Formula	Symmetry	Case	Method	Result	experiment
CaCu2SiTe3S	No. 7	-	PBEsol	median energy of optical transitions 3.700 eV	-
orthorhombic GeS	Pnma	+1.8% shear strain between [010] and [001]	LDA	median energy of optical transitions 3.805 eV; mh* (harmonic average over directions) 1.122 mₑ	unstrained GeS (orthorhombic layered, Pnma): hole mass = 1.59 m_e (along b, 77 K, ARPES)